Crystal	Space group	System	Method	Remark	Calculated band gap [eV]	measured
L12 GaFe3	No. 221	-	optPBE-vdW	-	0.00	-
orthorhombic Sn3Pb3Cd2S8	No. 25	-	HSE06 hybrid DFT	-	0.17	-
rhombohedral Mo3NbTa2	No. 166	on the lattice of Hf2NbMo3	r2SCAN meta-GGA	-	0.00	-
monoclinic HgCd4Te2Se3	No. 8	+3% biaxial strain in the (100) plane	mBEEF	doubtful: the gap is so narrow that the bands may be crossed or inverted	0.07	-
W2SeTe3	Pm	-	r2SCAN+D3(BJ)	-	0.00	-
L12 Pd3Fe	-	-2.4% uniaxial strain along [110]	DFT-LDA	-	0.00	unstrained Pd3Fe (Pm-3m): band gap = 0 eV (a metal, no gap)
rhombohedral Sc3YO6	No. 148	-	HSE12s	-	6.30	-
tetragonal niobium monoarsenide (NbAs)	No. 109	+1.5% shear strain between [100] and [001]	HSE03	-	0.00	unstrained NbAs (I41md): band gap = 0 eV (metallic, no gap)
Nb3B2	P4/mbm	+3% uniaxial strain along [110], other dimensions held	DFT (PBEsol)	-	0.00	unstrained Nb3B2 (P4/mbm): band gap = 0 eV (metallic, no gap)
trigonal GeSiC2	No. 156	-	r2SCAN meta-GGA	-	0.00	-
Ti3AlN	Pm-3m	+2.4% uniaxial strain along [001]	HSE06 hybrid DFT	-	0.00	-
PdCu2Zn2	R-3m	-	DFT (PBEsol)	-	0.00	-